DFT results

## Ag2In5Sn intermetallic in Cm, no. 8, (010) face, 4.8-Å-thick slab
HSEsol results
calculated bandgap: 0.00 eV

## aluminum (Al) in I4/mmm, no. 139, (110) face, 22.0-Å-thick slab
AM05 results
calculated bandgap: 0.00 eV
lab value: bulk Al (phase not stated): band gap = 0 eV (a metal, no gap)

## PdV2S2Se4 in C2/m, no. 12, 2D form, 1 layer thick
optPBE-vdW results
calculated bandgap: 0.00 eV

## MgIn2Ru3Co6C3 in C2/m
HISS results
calculated bandgap: 0.00 eV

## lanthanum palladium telluride LaPd6Te2 in I4mm, no. 107, (100) face, 8.2-Å-thick slab
DFT (r2SCAN) results
calculated bandgap: 0.00 eV

## zinc antimonide ZnSb2 in P43212, no. 96
hybrid DFT (HSE06) results
calculated bandgap: 1.37 eV

## Na2SnGeF4Br2 in Pm, no. 6
DD-r2SCANH results
calculated bandgap: 5.59 eV

## Ca2AuO2Br in R-3m
HISS+SOC results
calculated bandgap: 4.06 eV

## Mg4Ga2BiSbN8 in Pm, no. 6
sX-LDA results
calculated bandgap: 1.14 eV

## chalcopyrite CuBS2
HLE17 results
calculated bandgap: 2.82 eV
lab value: optical gap = 3.61 eV (at an unstated temperature, by diffuse reflectance, on a powder)

## Pb3CdSSe3 in Cm, no. 8, (010) face, 8.4-Å-thick slab
DFT (r2SCAN) results
calculated bandgap: 1.74 eV

## lanthanum chromium arsenide LaCrAs2, (11-20)-oriented film, approximately 8 Å thick, indexed in the unit cell of the ordered structure
HSEsol results
calculated bandgap: 0.00 eV

## PtPdNi2Si2Ge2 in Pm, no. 6
DFT-PBEsol results
calculated bandgap: 0.00 eV

## MnCu2Ga intermetallic in Fm-3m, no. 225, (110) face, 4.1-Å-thick slab
hybrid DFT (HSE06) results
calculated bandgap: 0.00 eV

## La5PSb4 in I4/mmm, no. 139, (100) face, 9.0-Å-thick slab
HSEsol results
calculated bandgap: 0.15 eV

## Ca2RhN2 in I4/mmm, (001) surface, 12.2 Å film
DFT (r2SCAN) results
calculated bandgap: 0.00 eV

## LaPtNi3Pd intermetallic in Imma, no. 74
r2SCAN+rVV10 results
calculated bandgap: 0.00 eV

## HfTiAuCu in P4mm, (110) surface, 9.3 Å film
HISS results
calculated bandgap: 0.00 eV

## platinum pernitride (PtN2), (001)-oriented film, roughly 12 Å in thickness, outermost N sites occupied by As
DFT-PBEsol results
remark: doubtful: the gap is so narrow that the bands may be crossed or inverted
calculated bandgap: 0.10 eV

## TaRhNiZn in I-4m2
hybrid DFT (HSE06) results
calculated bandgap: 0.00 eV

## Ca6GaAl, (100) film, about 13 Å thick ({110} on the underlying tetragonal axes)
hybrid DFT (HSE06) results
calculated bandgap: 0.00 eV

## Sr2AsI, (11-20)-oriented film, approximately 9 Å thick, indexed in the unit cell of the ordered structure
GW (G0W0@r2SCAN) results
calculated bandgap: 2.44 eV

## ZrNiAuAl, (10-10) film, about 11 Å thick, with Zn for the outermost Au
hybrid DFT (HSE06) results
calculated bandgap: 0.00 eV

## Sr2Zn3 in Cmce
sX-LDA results
calculated bandgap: 0.00 eV